Simulation summary

## Hf<sub>2</sub>VTiSi<sub>4</sub> (Pm, No. 6)
SevenNet-0 (machine-learned potential) results
formation enthalpy: -0.68 eV/atom

## In3Al2PSb4 (R3m)
DFT-PBEsol results
ρ<sub>calc</sub>: 4.990 g cm⁻³
mean nearest-neighbor separation: 2.668 Å
unit-cell edge length a: 4.409 Å
lattice parameter c: 54.34 Å
average distance from the P site to its 4 nearest neighbors: 2.593 Å

## Zn<sub>2</sub>PCl (P3m1, No. 156), ε<sub>biax</sub> = +1.5% in the (0001) plane
PET-OMAD-S+D3(BJ) (machine-learned potential) results
V/N: 21.3 Å3/atom

## cubic caesium tin bromide (Pm-3m, No. 221)
DFT-r2SCAN results
calculated bandgap: 0.69 eV

## rhombohedral lanthanum manganese oxide, magnetic moments reversed on every other (0001) plane
DFT-PBEsol results
net magnetization: 0.20 Bohr magnetons per atom

## Pb2ScNbO6 (Amm2)
DFT-r2SCAN results
V/N: 14.0 Å3/atom

## YCuSe<sub>2</sub> (P2<sub>1</sub>/c, No. 14)
DFT (LDA) results
directionally averaged hole effective mass (harmonic mean): 0.279 m₀

## ordered MoS<sub>0.75</sub>Se<sub>1.25</sub> (Pm, No. 6), uniaxial [100] strain of +0.5%
HSE06@PBE results
calculated minimum direct energy gap: 1.617 eV

## white tin (elemental tin), under biaxial strain of +2% in the (001) plane, other dimensions fixed
PET-MAD-S 1.6 (machine-learned potential) results
remark: without LO-TO splitting
highest optical phonon frequency at Γ: 100 cm-1
lab value: unstrained Sn (β-Sn, I41/amd): highest zone-centre phonon 132.5 cm⁻¹ (Γ5 mode, neutron scattering)

## orthorhombic Ba2SiO4 (Pnma)
DFT-PBEsol results
calculated bandgap: 4.85 eV

## RbNa<sub>3</sub>Mn<sub>2</sub>F<sub>12</sub> (P-4m2, No. 115)
DFT-r2SCAN results
net magnetization: 0.33 Bohr magnetons per atom

## hcp technetium (P6<sub>3</sub>/mmc, No. 194), uniaxial [1-100] strain of +2.4%
DFT-PBEsol results
lowest q = 0 optical phonon frequency ν<sub>opt</sub> (minus sign if imaginary): 80.11 cm-1

## ordered GaP<sub>0.25</sub>As<sub>0.75</sub> (Cm, No. 8)
rSCAN results
formation enthalpy: -0.47 eV/atom

## C40 TaSi2 (P6422)
WC results
V/N: 14.5 Å3/atom
lab value: volume 14.47 Å³/atom (diffraction)

## Ti<sub>5</sub>NiBSi<sub>2</sub> (Amm2, No. 38)
DFT-PBEsol results
V/N: 13.5 Å3/atom

## Rb<sub>2</sub>Au<sub>2</sub>I<sub>3</sub>Cl<sub>3</sub> (Fmm2, No. 42)
BLYP+D3 results
electron band mass: 0.15 m₀